{"compound": "I₆Se₂Sr₆Te", "space_group": "No. 12", "method": "rev-vdW-DF2", "theoretical band gap [eV]": 2.7}
{"compound": "Au2Ag7", "space_group": "P-62m", "system": "(10-10) surface, 20.6 Å film", "method": "r2SCAN+SOC", "theoretical band gap [eV]": 0.0}
{"compound": "AgAlMg₃PdY₃", "space_group": "No. 174", "method": "DFT-PBEsol", "theoretical band gap [eV]": 0.0}
{"compound": "HNbPo₂", "space_group": "No. 160", "system": "atomically thin sheet, 2-layer", "method": "rVV10", "theoretical band gap [eV]": 0.7}
{"compound": "Co₄Fe", "system": "thin (0001)-oriented layer, ≈8-Å-thick layer, film plane {111} in the underlying cubic frame, outermost Co exchanged for Mn", "method": "vdW-DF2", "theoretical band gap [eV]": 0.0}
{"compound": "Co₂Ni₂Pd₃", "space_group": "No. 160", "system": "(112̄0) surface, 3.9 Å thick", "method": "PBEsol+DMFT", "theoretical band gap [eV]": 0.0}
{"compound": "orthorhombic silicon diarsenide", "system": "atomically thin sheet, 2-layer", "method": "rVV10", "theoretical band gap [eV]": 1.0}
{"compound": "La₃Zn₂", "space_group": "No. 139", "system": "(110) surface, 7.9 Å thick", "method": "DFT-r2SCAN", "theoretical band gap [eV]": 0.0}
{"compound": "Ge₂K₂O₇Pb₂", "space_group": "No. 147", "system": "(101̄0) surface, 10.0 Å thick", "method": "DFT-HSE06", "theoretical band gap [eV]": 3.6}
{"compound": "CoTa", "space_group": "No. 63", "system": "(010) surface, 8.3 Å thick", "method": "HISS", "theoretical band gap [eV]": 0.0}
{"compound": "BaCu₂Se₂", "space_group": "No. 164", "system": "(112̄0) surface, 10.4 Å thick", "observed": "BaCu2Se2 (Pnma): optical gap = 1.8 eV (roughly, at room temperature, by optical transmission and diffuse reflectance, on a polycrystal)", "method": "HISS+SOC", "theoretical band gap [eV]": 2.2}
{"compound": "MnMoP2", "space_group": "P63/mmc", "method": "DFT-HSE06", "theoretical band gap [eV]": 0.0}
{"compound": "FeTi2Si2", "space_group": "C2/m", "system": "(010) surface, 3.7 Å film", "method": "DFT-r2SCAN", "theoretical band gap [eV]": 0.0}
{"compound": "Cs2RbI3", "space_group": "Immm", "system": "(100) surface, 8.0 Å film", "method": "DFT-r2SCAN", "theoretical band gap [eV]": 3.9}
{"compound": "In₂La₃", "space_group": "No. 71", "system": "(010) surface, 3.7 Å thick", "method": "mBEEF", "theoretical band gap [eV]": 0.0}
{"compound": "As₄CaMg₅", "space_group": "No. 164", "method": "r2SCAN+D4", "theoretical band gap [eV]": 1.5}
{"compound": "ordered In₀.₅Ga₀.₅Se", "space_group": "No. 12", "system": "atomically thin sheet, 1L", "method": "HSE06+D3", "theoretical band gap [eV]": 2.5}
{"compound": "HfO₈SiTiZr", "space_group": "No. 82", "method": "DFT-HSE06", "theoretical band gap [eV]": 4.9}
{"compound": "ordered Ga₀.₅Al₀.₅BP₂", "space_group": "No. 8", "system": "(010) surface, 7.0 Å thick", "method": "DFT-PBEsol", "theoretical band gap [eV]": 0.6}
{"compound": "I₆Mg₂V", "space_group": "No. 12", "method": "HSE06+D3(BJ)", "theoretical band gap [eV]": 3.7}
{"compound": "Ba₃GeO", "space_group": "No. 62", "system": "(100) surface, 15.1 Å thick", "observed": "Ba3GeO (Pnma): optical gap = 0.58 eV (at an unstated temperature, by diffuse reflectance, on a polycrystal)", "method": "sX-LDA", "remark": "doubtful: the gap is so narrow that the bands may be crossed or inverted", "theoretical band gap [eV]": 0.1}
{"compound": "ordered Zr₀.₅Ti₀.₅B₂", "space_group": "No. 191", "system": "(112̄0) surface, 6.2 Å thick", "method": "GAM", "theoretical band gap [eV]": 0.0}
{"compound": "LuO₃Y", "space_group": "No. 148", "method": "DFT-HSE06", "theoretical band gap [eV]": 6.0}
{"compound": "Hf₅Se₄", "space_group": "No. 87", "system": "(110) surface, 21.9 Å thick", "method": "DFT-r2SCAN", "theoretical band gap [eV]": 0.0}
{"compound": "HgSnSr", "space_group": "No. 186", "system": "(112̄0) surface, 4.9 Å thick", "method": "HSE03", "theoretical band gap [eV]": 0.3}
{"compound": "Br₇CsLuY", "space_group": "No. 38", "method": "AM05", "theoretical band gap [eV]": 3.0}
{"compound": "Al₄V₂Y", "space_group": "No. 139", "method": "PBEsol+DMFT", "theoretical band gap [eV]": 0.0}
{"compound": "As₂Ga₃P", "space_group": "No. 9", "system": "(010) surface, 11.8 Å thick", "method": "DFT-HSE06", "theoretical band gap [eV]": 1.6}
{"compound": "Ag2InGa2Sn3", "space_group": "C222", "method": "r2SCAN+SOC", "theoretical band gap [eV]": 0.0}
{"compound": "AgAl₂Zr₂", "space_group": "No. 127", "system": "(100) surface, 13.2 Å thick", "method": "HISS", "theoretical band gap [eV]": 0.0}
{"compound": "IrNb", "space_group": "No. 51", "observed": "IrNb (phase not stated): band gap = 0 eV (a metal, no gap)", "method": "TM", "theoretical band gap [eV]": 0.0}
{"compound": "RbCuFCl2", "space_group": "I4/mcm", "system": "(100) surface, 3.6 Å film", "method": "PBEsol+DMFT", "theoretical band gap [eV]": 3.4}